LiSb3Ti2 [P-4m2]; OFR2; cell volume per atom 20.0 Å³/atom
Li4CuSi [P4/mmm]; AM05; cell volume per atom 18.5 Å³/atom
AgAl2GaZn [I4mm]; PBEsol; cell volume per atom 18.1 Å³/atom
Bi2SeTe2 [Immm]; r²SCAN+D4; cell volume per atom 33.8 Å³/atom
GaIr3Ti2 [P4/mmm]; HSE06; cell volume per atom 14.6 Å³/atom
IrSr2Zn [Cm]; HISS; cell volume per atom 33.1 Å³/atom
NiAs-type IrSn [P63/mmc]; HSE06; cell volume per atom 19.2 Å³/atom [measured: volume = 19.05 Å³/atom (diffraction)]
BeO [Pm-3n]; LDA; cell volume per atom 8.1 Å³/atom [measured: BeO (P63mc): volume = 6.90 Å³/atom (diffraction)]
CuSn2 [C2/c]; PBEsol; cell volume per atom 21.5 Å³/atom
Cu2SSeSiTe2Zn [Cm]; PBEsol; cell volume per atom 22.4 Å³/atom
CsF6TlZr [P312]; BEEF-vdW; cell volume per atom 24.9 Å³/atom
PtIn2 [Fm-3m], +0.75% uniaxial strain along [110]; MACE-MPA-0 (machine-learned potential); cell volume per atom 22.7 Å³/atom [measured: unstrained PtIn2 (Fm-3m): volume = 21.37 Å³/atom (diffraction)]